Y2Rh3Si (R-3m), compare: mixture by LDA against the same mixture -> energy in LDA above the mixture of its competing phases -27 meV per atom
UCu2Ge2 (I4/mmm) by r²SCAN -> formation energy -0.3 eV per atom
TiMn6Sn4As2 (P6/mmm) by r²SCAN -> density 7.08 g/cm³, cohesive energy 3.46 eV/atom, states at Fermi level 0.488 per eV per atom
Li3AlGeO5 (Cm) by r2SCAN+rVV10 -> magnetic moment 0.0 μB per atom
Ta3PoI7 (P3m1) by r2SCAN+rVV10 -> magnetic moment 0.0 μB per atom
Rh2TlBi (P-6m2) by r²SCAN -> density 12.49 g/cm³, cohesive energy 3.88 eV/atom, states at Fermi level 0.42 per eV per atom
GdRh2Si (Cmcm) by r²SCAN -> largest atomic moment 7.05 μB, magnetisation 0.00 T, size of the spin polarisation at Fermi level 0.0 %, lead of parallel spins over the best other order -5 meV per magnetic atom
Cs2SrMgBi2 (Pccm) by r2SCAN+rVV10 -> magnetic moment 0.0 μB per atom
TmPaTc2 (Fm-3m) by r²SCAN -> volume 19 Å³ per atom
Ba2GaTaO6 (Fm-3m) by evGW0 from PBE -> least direct gap by evGW0 6.08 eV
Ba2Ni3 (P-3m1) by r²SCAN -> density 5.38 g/cm³, energy above competing phases -10 meV/atom, cohesive energy 3.62 eV/atom, states at Fermi level 0.74 per eV per atom
Pd3Sb (Cmcm) by r²SCAN -> magnetic moment 0.0 μB per atom
H3Cl3O2 (Cm) by r2SCAN+D4 -> density 1.68 g/cm³
α-lithium nitridoborate by r2SCAN+rVV10 -> formation energy -1.0 eV per atom; vs experimental value: formation enthalpy -534 kJ/mol (give or take 0.029)
Ba2MgB6O12 (P-3m1) by r²SCAN -> calculated least direct gap 5.03 eV
manganese arsenide (MnAs) (Fm-3m) by HSE06 -> magnetic moment 2.0 μB per atom; vs experimental value: MnAs (NiAs type, P63/mmc): saturation moment per atom 1.7 μB (0 K)